formula & space group & system & method & remark & result & observed \\
\hline
B20 MnSi & P213 & - & WC & - & density of states within about 0.2 eV of the Fermi level 0.668 states/eV per atom; spin polarisation near the Fermi level -37.85 %; largest spin moment on one atom 0.916 μB & ordered moment 0.4 μB (cubic B20, for Mn, 0 K) \\
Ir3Ca2As4 & P4mm, #99 & under uniaxial strain of -1.5% in the [001] direction & DFT-r2SCAN & - & volume 19 Å³/atom & - \\
Ba2ZrPbO6 & C2/m & - & DFT-PBEsol & - & formation energy -2.6 eV/atom & - \\
Ga2GdSb & P4/mmm, #123 & - & DFT-r2SCAN & doubtful & mean Fermi velocity 6.932 10⁵ m/s & - \\
Co2B & P63/mmc, #194 & using the Pt2B cell parameters & DFT-r2SCAN & - & elastic constant C44 25.52 GPa; largest spin moment on one atom 1.601 μB & unstrained Co2B (I4/mcm): ordered moment 0.764 μB (for Co, saturation magnetization) \\
C3Te8 & P-1, #2 & at 1 gigapascals & HSE06+D3 & - & computed smallest direct gap 0.926 eV & - \\
alpha-V2O5 & Pmmn, #59 & - & B3PW91 & - & onset of strong absorption (10 per μm) 4.438 eV; reflectance at 589 nm 15.27 %; refractive index at 589 nm 2.283; extinction coefficient at 589 nm 0.000; refractive index at 193 nm 2.346; extinction coefficient at 193 nm 1.691 & refractive index 2.42 \\
B2 PdMn & Pm-3m, #221 & under biaxial strain of -3% in the (111) plane & MS1 & not the ground state; doubtful & mean Fermi velocity 5.649 10⁵ m/s & - \\
CoRu7 & Fm-3m, #225 & under biaxial strain of +1.6% in the (001) plane & HSE12 & - & volume 13 Å³/atom & - \\
Co2Ni2GaSb & P-6m2 & - & MACE-MPA-0 (machine-learned potential) & - & shear modulus (Hill average) 27.47 GPa; Young's modulus (Hill average) 78.27 GPa; elastic constant C11 236.7 GPa; elastic constant C12 203.2 GPa; elastic constant C13 96.09 GPa; elastic constant C33 294.0 GPa & - \\
Ta6Nb2HfC6 & Immm, #71 & - & OFR2 & doubtful: it includes the strain energy of another functional's geometry & formation energy -0.7 eV/atom & - \\
C10H4P2S2 & P21/c, #14 & - & r²SCAN+D3(BJ) & - & computed band gap 0.0 eV & - \\
Y4Sb3S & Pmm2, #25 & under biaxial strain of +1.5% in the (100) plane & DFT-r2SCAN & - & volume 29 Å³/atom & - \\
CdZn2S3 & Cmc21, #36 & - & DFT-PBEsol & - & volume 21 Å³/atom & - \\
SnGe6Se3S2Te2 & Imm2, #44 & at 4 gigapascals & DFT-r2SCAN & - & lattice constant a 3.914 Å; lattice constant b 5.654 Å; lattice constant c 28.62 Å; density 5.825 g/cm³; mean distance to the nearest neighbour 2.634 Å; shortest distance from S to its first shell of neighbours 2.514 Å & - \\
MgHg3TeSe3 & Cm & - & PET-OMAD-S (machine-learned potential) & - & shear modulus (Hill average) 12.05 GPa; Young's modulus (Hill average) 33.12 GPa; Poisson's ratio (Hill average) 0.375; longitudinal speed of sound in a polycrystal 2.941 km/s; transverse speed of sound in a polycrystal 1.316 km/s; elastic Debye temperature 142.9 K & - \\
Al2Au2Mg2Sr & R-3m, #166 & - & rev-vdW-DF2 & - & formation energy -0.5 eV/atom & - \\
MoMg3N4 & Pmn21, #31 & under biaxial strain of -0.75% in the (010) plane & DFT-HSE06 & - & computed band gap 4.3 eV & - \\
TiBi2CaO6 & R3, #146 & at 8 gigapascals & DFT-HSE06 & doubtful & hole mass (harmonic mean over directions) 1.653 m_e & - \\
Na2H16SO12 & P-1, #2 & - & PET-OMat-S+D3(BJ) (machine-learned potential) & - & volume 8 Å³/atom & volume 8.45 Å³/atom (293 K, diffraction) \\
TiAl2O5 & Pnnm, #58 & under biaxial strain of +2% in the (010) plane & DFT-HSE06 & doubtful: two programs disagree under PBEsol & energy relative to the unstrained cell 7.796 meV/atom & - \\
ordered Ga0.375Al0.625N & Pm, #6 & ordered, space group Pm, 58% unlike pairs & DFT (LDA) & doubtful: it includes the strain energy of another functional's geometry & energy relative to the Pm order with 50% unlike pairs -3.204 meV/atom & - \\
Fe4Al3Ge & P4/mmm & - & DFT-HSE06 & - & volume 12 Å³/atom & - \\
chrysene (C18H12) & - & - & HSE06+D3 & - & computed smallest direct gap 3.295 eV & optical gap 3.3 eV (20 K, transmission EELS) \\